Simulation summary

1. CuAu-ordered GaAlN2 [P-4m2]: GGA-PBEsol calculated band gap 2.74 eV
2. rhombohedral AlYO3 [R3m, No. 160]: PBE+D3(BJ) electron effective mass 0.31 electron masses
3. Al4PAs2Sb [Cm]: GGA-PBE calculated smallest direct gap 1.022 eV
4. B1 HoAs: GGA-PBEsol (remark: not the ground state) volume 23.5 Å³ per atom; vs expt.: volume = 24.02 Å³/atom (diffraction)